Computed values

Calculations on Cl5 Li2 Lu1 (No. 87) with SevenNet-l3i5 (machine-learned potential) yield a lowest Γ-point phonon frequency excluding acoustic modes (imaginary reported as negative) of -31.55 1/cm.

With EAM (force field), we obtain for Co2 Fe2 Ni1 Pt1 (No. 99) (under biaxial strain of +2.4% in the (001) plane) a mean atomic volume of 11.6 Å³/atom.

Calculations on Al8 As1 P3 Sb4 (No. 160) with GGA-PBEsol yield a calculated band gap of 0.34 eV.

Calculations on O6 Sn1 Sr2 Ti1 (No. 123) with PET-OMAD-S (machine-learned potential) (remark: without LO-TO splitting) yield a highest phonon wavenumber at q = 0 (without LO–TO splitting) of 793 1/cm.

With GGA-PBE, we obtain for O3 Pb1 Zr1 (No. 221) (under 5 GPa) a ν (Hill average) of 0.293, a longitudinal wave velocity of the polycrystalline aggregate of 6.028 km s⁻¹, a transverse elastic wave velocity in the polycrystal of 3.260 km s⁻¹ and a θD from the mean sound velocity of 445.5 K.

With SevenNet-0 (machine-learned potential), we obtain for Cl1 Cu3 S3 Te1 (No. 160) (under biaxial strain of +0.8% in the (0001) plane) (remark: without LO-TO splitting) a highest phonon wavenumber at q = 0 (without LO–TO splitting) of 310 1/cm. Experiment gives unstrained Cl1 Cu3 S3 Te1 (R3m) a highest zone-centre phonon of 359 cm⁻¹ (powder, Raman).

With LAK, we obtain for a sheet of Ga1 S1 (biaxial strain ε∥ = +4.5%) an EA of 4.21 eV.

With SevenNet-l3i5 (machine-learned potential), we obtain for Bi1 Fe2 O6 Ru1 (No. 146) (remark: without LO-TO splitting) a highest phonon wavenumber at q = 0 (without LO–TO splitting) of 544 1/cm.

With GGA-PBEsol, we obtain for Mg1 O2 Zn1 (No. 99) (+1.5% [001] uniaxial strain, lateral dimensions fixed) a ⟨dNN⟩ of 2.124 Å, a shortest Mg–neighbor distance in the first coordination shell of 2.124 Å and a longest Mg bond length in the first coordination shell of 2.151 Å.

Calculations on Hf2 Se3 Te1 (No. 164) (P-3m1 ordered phase, 12% dissimilar pairs) with rev-vdW-DF2 (remark: doubtful: it includes the strain energy of another functional's geometry) yield an energy measured from that of the P3m1 ordering with an unlike-pair fraction of 25% of 5.094 meV per atom.

Calculations on C1 Hf2 Si1 (No. 123) with GGA-PBE yield a density of electronic states g(E) within roughly 0.2 eV on either side of the Fermi level of 0.162 states/eV per atom, a ⟨vF⟩ of 4.676 10⁵ m/s, a Hill shear modulus of 95.83 GPa, a Young's modulus (Voigt–Reuss–Hill average) of 238.2 GPa, a C11 of 284.2 GPa and a C12 of 126.6 GPa.

With rVV10, we obtain for Fe1 H4 Ni1 O4 (No. 10) a unit cell dimension a of 4.524 Å, a unit cell dimension b of 3.235 Å, a lattice parameter c of 5.606 Å, a ρ of 3.696 g/cc, a ⟨dNN⟩ of 1.206 Å and a ∠(a, c) of the conventional cell of 90.14 °.

With GGA-PBE, we obtain for Mn5Si3 (P63/mcm) a mean atomic volume of 11.3 Å³/atom. Experimentally, Mn5Si3 (P63/mcm) has a volume of 12.38 Å³/atom (diffraction).

With HSEsol, we obtain for In4Ga4SSe7 (Pm) a calculated lowest direct band-gap energy E_dir of 1.168 eV.

Calculations on Ag2 Nb1 O6 Ta1 (No. 148) with MACE-MPA-0 (machine-learned potential) yield a Hill shear modulus of 69.81 GPa, a Young's modulus (Voigt–Reuss–Hill average) of 183.4 GPa, a C11 of 267.1 GPa, a C12 of 100.1 GPa, a C13 of 123.4 GPa and a C33 of 250.1 GPa.

Calculations on Bi1 Ga1 Ni2 (No. 26) (under uniaxial strain of +1.2% in the [001] direction) with GGA-PBEsol yield a unit cell dimension a of 3.683 Å, a unit cell dimension b of 5.970 Å, a lattice parameter c of 5.782 Å, a ρ of 10.35 g/cc, a ⟨dNN⟩ of 2.448 Å and a shortest Bi–neighbor distance in the first coordination shell of 2.616 Å.

Calculations on Al6 Cu1 Ir1 (No. 187) (under 1.5 GPa) with optB88-vdW yield a density of electronic states g(E) within roughly 0.2 eV on either side of the Fermi level of 0.331 states/eV per atom.

With PET-MAD-S 1.6 (machine-learned potential), we obtain for Ag1 Cu2 Sb1 (No. 216) (under 6 GPa) a mean atomic volume of 15.7 Å³/atom.

Calculations on Bi2 K1 Li1 O6 (No. 155) (-3% [1-100] uniaxial strain, lateral dimensions fixed) with GGA-PBEsol yield a calculated lowest direct band-gap energy E_dir of 0.235 eV.

Calculations on Bi2SbSe3 (P3m1) (+2% biaxial strain in the (0001) plane, other dimensions held) with PBE+D3(BJ) yield a ⟨dNN⟩ of 2.933 Å, a shortest Bi–neighbor distance in the first coordination shell of 2.893 Å and a longest Bi bond length in the first coordination shell of 3.103 Å.

Calculations on a sheet of SnSO4 (+0.5% biaxial strain in its plane) with HSE06@PBE yield a calculated band gap of 5.52 eV.

With optB86b-vdW, we obtain for cubic ZrN an enthalpy of formation of -1.99 eV per atom. Measurements on it find a formation enthalpy of -365.3 kJ/mol (fcc metal lattice, 298 K).

Calculations on B1 Sn1 Ti2 (No. 194) with GGA-PBE (remark: doubtful: it includes the strain energy of another functional's geometry) yield an enthalpy of formation of -0.51 eV per atom.

Calculations on SnGeSi4N8 (Pm) (-1.5% biaxial strain in the (001) plane) with HSE06@PBE yield a calculated lowest direct band-gap energy E_dir of 4.102 eV.